formula, space group, case, theory, result, expt.
Zr3NiO, Cmcm, "(010) biaxial strain, ε = +1.5%", r2SCAN, a 3.385 Å; length of lattice vector b 10.81 Å; lattice parameter c 8.918 Å; theoretical density 7.088 g/cc; mean nearest-neighbour (NN) spacing 2.378 Å; min. O–1NN distance 2.295 Å, -
Nb5Mo, P4/mmm, -, r2SCAN, a 3.259 Å; lattice parameter c 9.910 Å; theoretical density 8.841 g/cc; mean nearest-neighbour (NN) spacing 2.814 Å, -
TlSbTeO6, P312, "(0001) biaxial strain, ε = +2%", r2SCAN, a 5.366 Å; lattice parameter c 6.148 Å; theoretical density 5.955 g/cc; mean nearest-neighbour (NN) spacing 2.067 Å; min. Te–1NN distance 1.959 Å; longest center-to-vertex distance in the Te coordination polyhedron 1.959 Å, -
SrLaO4, Cm, "(100) biaxial strain, ε = +0.75%", r2SCAN, a 6.942 Å; length of lattice vector b 4.125 Å; lattice parameter c 6.861 Å; theoretical density 4.948 g/cc; mean nearest-neighbour (NN) spacing 2.020 Å; longest center-to-vertex distance in the O coordination polyhedron 2.611 Å, -
BeZnTe2, R3m, +1.2% biaxial strain in the (0001) plane, r2SCAN, a 4.216 Å; lattice parameter c 20.34 Å; theoretical density 5.244 g/cc; mean nearest-neighbour (NN) spacing 2.512 Å; min. Te–1NN distance 2.444 Å; longest center-to-vertex distance in the Te coordination polyhedron 2.637 Å, -
WAlO4, C2/m, "(010) biaxial strain, ε = -1%", HSE06, a 9.005 Å; length of lattice vector b 5.743 Å; lattice parameter c 4.507 Å; theoretical density 7.838 g/cc; mean nearest-neighbour (NN) spacing 1.880 Å; min. W–1NN distance 1.886 Å, "WAlO4 (C2/m): a = 9.069, b = 5.705, c = 4.541 Å (X-ray diffraction, on the paper's own axes); unstrained WAlO4 (C2/m): density = 7.69 g/cm³ (single crystal)"
LaAg2Al2, I4/mmm, "(110) biaxial strain, ε = -1.5%", r2SCAN, a 4.540 Å; lattice parameter c 10.31 Å; theoretical density 6.389 g/cc; mean nearest-neighbour (NN) spacing 2.746 Å; min. Ag–1NN distance 2.619 Å; longest center-to-vertex distance in the Ag coordination polyhedron 2.619 Å, -
defect chalcopyrite CdIn2Te4, -, -, PBEsol, a 6.234 Å; lattice parameter c 12.42 Å; theoretical density 5.865 g/cc; mean nearest-neighbour (NN) spacing 2.808 Å, "a = 6.205, c = 12.4 Å (thiogallate), density = 5.9 g/cm³ (defect chalcopyrite)"
BaMgZnAl, F-43m, at 1.5 GPa, r2SCAN, "a 7.380 Å; theoretical density 4.197 g/cc; mean nearest-neighbour (NN) spacing 3.196 Å; ⟨dNN⟩ (Ba site, 8-fold coordination) 3.196 Å", -
cubic perovskite BaMoO3, -, uniaxial strain ∥ [111]: -1%, r2SCAN, a 4.033 Å; theoretical density 7.120 g/cc; mean nearest-neighbour (NN) spacing 2.181 Å; min. Mo–1NN distance 2.017 Å; longest center-to-vertex distance in the Mo coordination polyhedron 2.017 Å; average transverse strain 0.297 %, "unstrained BaMoO3 (cubic perovskite, Pm-3m): density = 7.08 g/cm³ (theoretical density); unstrained BaMoO3 (perovskite type, Pm-3m): a = 4.04 Å"
MgZn3O4, P3m1, uniaxial strain ∥ [0001]: +2.25%, r2SCAN, a 3.227 Å; lattice parameter c 10.60 Å; theoretical density 4.941 g/cc; mean nearest-neighbour (NN) spacing 1.977 Å; min. Mg–1NN distance 1.963 Å; longest center-to-vertex distance in the Mg coordination polyhedron 1.987 Å, -
RaMg2S3, Immm, -, HSE06, a 4.190 Å; length of lattice vector b 5.239 Å; lattice parameter c 12.99 Å; theoretical density 4.319 g/cc; mean nearest-neighbour (NN) spacing 2.629 Å; mean separation ⟨d⟩ between sulfur and its 2 closest neighbors 2.494 Å, -
Ta2TiSi2C5, P3m1, -, r2SCAN, a 3.238 Å; lattice parameter c 13.62 Å; theoretical density 7.059 g/cc; mean nearest-neighbour (NN) spacing 1.977 Å; min. Ti–1NN distance 1.992 Å; longest center-to-vertex distance in the Ti coordination polyhedron 2.105 Å, -
InS, Pnnm, "(010) biaxial strain, ε = -1.5%", r2SCAN, a 4.637 Å; length of lattice vector b 10.71 Å; lattice parameter c 3.904 Å; theoretical density 5.030 g/cc; mean nearest-neighbour (NN) spacing 2.529 Å; min. S–1NN distance 2.529 Å, "InS (Pnnm): a = 4.443, b = 10.642, c = 3.94 Å (diffraction, on the paper's own axes); unstrained InS (Pnnm): density = 5.18 g/cm³"
ZrNiSi, P-62m, -, r2SCAN, a 6.362 Å; lattice parameter c 3.819 Å; theoretical density 6.622 g/cc; mean nearest-neighbour (NN) spacing 2.526 Å, -
Mg2SeBr2, P-3m1, -, r2SCAN+D3(BJ), a 3.828 Å; lattice parameter c 9.390 Å; theoretical density 4.005 g/cc; mean nearest-neighbour (NN) spacing 2.674 Å, -